DFT results

When the (111) facet of Cs<sub>2</sub>SnI<sub>6</sub> (cesium tin(IV) iodide) [Fm-3m] (7.0 Å film) is calculated with DFT-PBEsol, the ionization potential is 5.80 eV. As measured, Cs2SnI6 (Fm-3m) has an ionisation energy of 5.94 eV (powder, 300 K, UPS).
We ran DFT-PBE on the Ni<sub>6</sub>MoSi<sub>6</sub>(10-11) surface [P6/mmm] (3.7 Å film) and found that its density of states within about 0.2 eV of the Fermi level is 0.600 states/eV per atom.
When AlGa<sub>2</sub>SbAs<sub>2</sub> [P3m1] is calculated with DFT-PBEsol, the volume is 24.9 Å³/atom.
We ran DFT-PBE on a two-dimensional crystal of PdTaNbSe<sub>6</sub> [Cm] (1 layer) and found that its density of states within about 0.2 eV of the Fermi level is 0.173 states/eV per atom.
We ran DFT-PBEsol on an aluminum atom occupying a lead lattice site in PbNbO<sub>3</sub> [Pm-3m] (1 in 8) and found that its density of states within about 0.4 eV of the Fermi level is 0.350 states/eV per atom.
We ran DFT-r2SCAN on a sheet of HfZrSnS6 and found that its electron affinity is 5.41 eV.
We ran PET-OMat-S (machine-learned potential) on the zincblende indium bismuthide(110) surface (11.8 Å film) and found that its surface energy is 0.25 J/m2.
We ran DFT-PBEsol on a neutral zirconium vacancy defect in ZrNb<sub>2</sub>CN<sub>2</sub> [I4/mmm] (30-atom cell, from the pure elements) and found that its formation energy is 4.46 eV.
When the ThCr2Si2-type BaNi<sub>2</sub>As<sub>2</sub>(101) surface (11.5 Å film) is calculated with DFT-PBE, the density of states within about 0.2 eV of the Fermi level is 0.692 states/eV per atom.
We ran DFT-PBEsol on a germanium atom occupying an aluminum lattice site in AlBN<sub>2</sub> [P3m1] (1 in 9) and found that its lattice constant a is 2.843 Å, its lattice constant c is 4.713 Å, its mean distance from the doped site to its 4 nearest neighbours is 1.852 Å and its change in volume per atom is 0.473 %.
We ran DFT (LDA) on Y<sub>2</sub>LaScSi<sub>4</sub>O<sub>14</sub> [C2] and found that its density is 4.184 g/cm³, its mean distance to the nearest neighbour is 1.732 Å, its lattice constant a is 10.46 Å, its lattice constant b is 8.808 Å, its lattice constant c is 6.855 Å and its β of the conventional cell is 118.7 °.
When the (001) surface of Ti3Sn [Cmcm] (4.7 Å film) is calculated with DFT-PBEsol, the mean distance to the nearest neighbour is 2.702 Å, the distance between the film's outermost nuclei is 2.975 Å and the shortest distance between two atoms is 2.636 Å.
When the (010) surface of HfZrO4 [P21/m] (7.1 Å film) is calculated with DFT-PBEsol, the mean distance to the nearest neighbour is 2.008 Å, the distance between the film's outermost nuclei is 5.667 Å and the shortest distance between two atoms is 1.990 Å.
When Sn2GeSi [R3m] is calculated with HSEsol, the computed smallest direct gap is 0.478 eV.
When MgTaVO<sub>6</sub> [Amm2] is calculated with DFT-r2SCAN, the shear modulus (Hill average) is 21.44 GPa, the Young's modulus (Hill average) is 57.96 GPa, the highest zone-centre vibration of the computed cell is 991.8 cm⁻¹, the energy of mixing from MgV2O6 and MgTa2O6 in the Amm2 structure is 10.16 meV/atom, the Poisson's ratio (Hill average) is 0.352 and the longitudinal speed of sound in a polycrystal is 4.743 km/s.
We ran PBE+D3(BJ) on a neutral bromine self-interstitial in SiS2-type beryllium bromide (30-atom cell, Be-rich) and found that its formation energy is 2.95 eV.